Within DFT (LDA), rock-salt TaC (Fm-3m) is found to have a V/N of 10.8 Å3/atom. In the lab, it shows a volume of 11.04 Å³/atom (diffraction).

CoNi2Cu (P4mm) was studied in PET-OMat-S (machine-learned potential), where its V/N equals 11.0 Å3/atom.

Within DFT-PBE, Zn2GaAl3O8 (R-3m) is found to have a V/N of 10.0 Å3/atom.

ordered Ti2Sn0.5Ge0.5O6 (C222) was studied in AM05, where its V/N equals 19.7 Å3/atom.

Within r2SCAN+D4, wurtzite CdS (P6_3mc) is found to have a V/N of 25.1 Å3/atom. As measured, it has a volume of 25.12 Å³/atom (diffraction).

MgNiH3 (Pm-3m) was studied in MACE-MPA-0 (machine-learned potential), where its V/N equals 7.4 Å3/atom.

Within SevenNet-l3i5 (machine-learned potential), CoAgCu3 (Imm2) is found to have a V/N of 13.1 Å3/atom.

LuAlO3 (R3c) was studied in DFT-PBEsol (remark: doubtful: the cell isn't fully relaxed), where its V/N equals 10.0 Å3/atom.

KNa3 (Fm-3m) was studied in DFT-PBE, where its V/N equals 44.5 Å3/atom.

Within MACE-MPA-0 (machine-learned potential), FeGa3 (P4_2/mnm) is found to have a V/N of 15.8 Å3/atom. As measured, it has a volume of 16.12 Å³/atom (diffraction).

Within PET-OMat-S (machine-learned potential), Fe7WNi2 (Amm2) is found to have a V/N of 11.8 Å3/atom.

ordered Ba0.5Sr0.5FI (Imma) was studied in DFT-PBE, where its V/N equals 31.2 Å3/atom.

Within DFT-PBEsol, SiC (P6_3/mmc) is found to have a V/N of 8.4 Å3/atom. As measured, SiC (R3m) has a volume of 10.33 Å³/atom (diffraction).

hcp Pb (P63/mmc) was studied in PET-OMat-S (machine-learned potential), where its V/N equals 32.4 Å3/atom. Measurements on it find a volume of 29.31 Å³/atom (diffraction).

Within EAM (force field), FeCo2Pt3 (C2/m) is found to have a V/N of 12.9 Å3/atom.

Within DFT-PBEsol, TiSe (P6_3/mmc) is found to have a V/N of 16.5 Å3/atom. Experiment gives TiSe (P63/mmc) a volume of 17.06 Å³/atom (diffraction).

Pb3HfZrTiO9 (Cm) was studied in SevenNet-0 (machine-learned potential), where its V/N equals 14.2 Å3/atom.

Within DFT-PBEsol, CdAl2 (Immm) is found to have a V/N of 18.3 Å3/atom.

PbMgSSe (R3m) was studied in MACE-MPA-0 (machine-learned potential), where its V/N equals 23.9 Å3/atom.

GeSi2O6 (C222) was studied in DFT-PBE, where its V/N equals 14.9 Å3/atom.

Within MACE-MPA-0 (machine-learned potential), SnGeSb2Te5 (Cm) is found to have a V/N of 33.7 Å3/atom.

Zr4Si5Ge3 (Cm) was studied in MACE-MPA-0 (machine-learned potential), where its V/N equals 17.2 Å3/atom.

Within WC, zinc-blende Si0.5Ge0.5 is found to have a V/N of 21.4 Å3/atom.

VTaMoNbO8 (Cmm2) was studied in DFT-PBE, where its V/N equals 11.6 Å3/atom.